First-principles data

We ran DFT (r2SCAN) on B4NP2Sb (space group P3m1) and found that its density ρ is 4.215 g/cm3, its mean distance to the closest neighbouring atom is 1.870 Å, its cell length a is 3.214 Å, its lattice parameter c is 10.61 Å and its average distance from the B site to the atoms in its nearest-neighbour shell is 1.953 Å.
We ran N12 on Sn2Bi2Te2S3 (space group Cm) and found that its electron effective mass is 0.34 mₑ.
When YCaSi2 (space group Amm2) is calculated with PET-OMAD-S (machine-learned potential) (remark: without LO-TO splitting), the top zone-centre optical mode is 360 cm⁻¹.
We ran hybrid DFT (HSE06) on MgZrRu4 (space group F-43m) (+2% biaxial strain in the (001) plane) and found that its theoretical band gap is 0.00 eV.
When CoNbO3 (space group R-3) is calculated with SOGGA, the max. atomic spin moment ms is 1.853 μB.
We ran DFT (r2SCAN) on Al2ScLa (space group Fm-3m) and found that its V/N is 23.3 Å3/atom.
When CsGeSbI6 (space group P312) is calculated with hybrid DFT (HSE06), the theoretical smallest direct gap is 3.145 eV.
When GaCuSiSe4 (space group I-4) is calculated with DFT (PBEsol), the harmonic mean of the directional hole effective masses is 0.341 mₑ, the GH is 25.97 GPa, the Young's modulus (Voigt–Reuss–Hill average) is 65.14 GPa, the second-order elastic constant C11 is 67.90 GPa and the second-order elastic constant C12 is 23.36 GPa.
When GaZnMg4 (space group P4/mmm) is calculated with DFT (PBEsol), the free-carrier plasma energy averaged over all directions is 8.253 eV, the basal-plane Drude plasma energy ħω_p is 8.329 eV, the unscreened plasma frequency along c is 8.099 eV, the (ρλ)_avg over directions is 9.006 10⁻¹⁶ Ω m², the resistivity–mean free path product in the basal plane is 8.967 10⁻¹⁶ Ω m² and the ρλ product along [001] is 9.085 10⁻¹⁶ Ω m².
When Ga2Al5As2Sb5 (space group R3m) is calculated with DFT (r2SCAN), the harmonic mean of the directional hole effective masses is 0.168 mₑ.
We ran revPBE0 on Na2H2SSe (space group Pm) and found that its theoretical band gap is 4.80 eV.
We ran DFT (r2SCAN) on HgPbNa2Cl6 (space group R3) and found that its V/N is 27.0 Å3/atom.
We ran DFT (r2SCAN) on CdSiTeO6 (space group P312) (remark: without LO-TO splitting) and found that its top zone-centre optical mode is 750 cm⁻¹.
When TiPtNi2 (space group P4/mmm) is calculated with SOGGA, the N(E) within ~0.2 eV of EF is 0.300 states/eV per atom, the average Fermi velocity is 2.524 10⁵ m/s, the GH is 125.3 GPa, the Young's modulus (Voigt–Reuss–Hill average) is 319.9 GPa, the second-order elastic constant C11 is 366.4 GPa and the second-order elastic constant C12 is 180.0 GPa.
When In2P2S2Te5Se (space group P1) is calculated with PET-OMAD-S+D3(BJ) (machine-learned potential), the bulk elastic modulus is 27 GPa.
When ordered Cd0.2Zn0.8S0.2Se0.8 (space group I-4m2) is calculated with DFT (r2SCAN) (remark: without LO-TO splitting), the top zone-centre optical mode is 295 cm⁻¹.
When CoPdO2 delafossite is calculated with DFT-LDA, the N(E) within ~0.2 eV of EF is 0.177 states/eV per atom and the average Fermi velocity is 4.756 10⁵ m/s.
We ran DFT (r2SCAN) on Ag2MgSiS4 (space group I-4) and found that its theoretical band gap is 2.26 eV.
We ran hybrid DFT (HSE06) on BiCsSe2 (space group R3m) and found that its theoretical band gap is 1.57 eV.
We ran HSE06+D3(BJ) on ZrPtSe3Te (space group P3m1) and found that its lowest ω_opt(Γ) (< 0 if imaginary) is 37.28 cm⁻¹.
We ran DFT-LDA on In2Zr2Sc4ON (space group I4/mmm) and found that its formation energy is -1.47 eV atom⁻¹.
We ran hybrid DFT (HSE06) on AlGa2N3 (space group I-4m2) (at 7.5 gigapascals) and found that its theoretical band gap is 4.04 eV. Measurements on AlGa2N3 (alloy, P63mc) find a band gap of 4.09 eV (film, photoluminescence peak).
When TlBr2I (space group C2/m) is calculated with DFT-LDA, the V/N is 32.4 Å3/atom.
When Ga2Ir2YMg (space group P-3m1) (ε_biax = -1% in the (0001) plane) is calculated with hybrid DFT (HSE06), the lowest ω_opt(Γ) (< 0 if imaginary) is 83.17 cm⁻¹.
When Al2Cu2Ru (space group Cm) is calculated with DFT (r2SCAN), the V/N is 13.0 Å3/atom.
We ran DFT (r2SCAN) on NbRb2Cl6 (space group Fm-3m) and found that its V/N is 28.4 Å3/atom.
We ran DFT (r2SCAN) on VLiF6 (space group C2/m) (under uniaxial strain of +2.4% in the [001] direction, other dimensions fixed) and found that its mean high-frequency relative permittivity is 2.386 and its n_avg (long-wavelength limit, mean over directions) is 1.545.
We ran DD-RSH-CAM on PtCa2Se (space group R-3m) (using the Ba2PtSe cell parameters) and found that its theoretical smallest direct gap is 1.720 eV.
We ran DFT (PBEsol) on Ta2RuAlN2 (space group P4/nmm) and found that its V/N is 12.4 Å3/atom.
When Ru3LaB2 (space group P6/mmm) is calculated with DFT (PBEsol), the phonon-limited basal-plane resistivity at 300 K is 38.36 micro-ohm cm, the phonon-limited resistivity along the c axis at 300 K is 23.05 micro-ohm cm, the electron-phonon coupling strength λ is 0.595 and the electron mean free path λ (300 K) is 3.721 nm.
We ran PET-OMat-S+D3(BJ) (machine-learned potential) on GaS (space group R-3m) ([11-20], [0001] shear strain component = +1.5%) (remark: without LO-TO splitting) and found that its top zone-centre optical mode is 357 cm⁻¹. When GaS (3R rhombohedral R-3m) is measured, the highest zone-centre phonon is 362 cm⁻¹ (film, Raman).
When Cs2TeCl4Br2 (space group I4/mmm) is calculated with DFT (r2SCAN), the electron effective mass is 0.59 mₑ.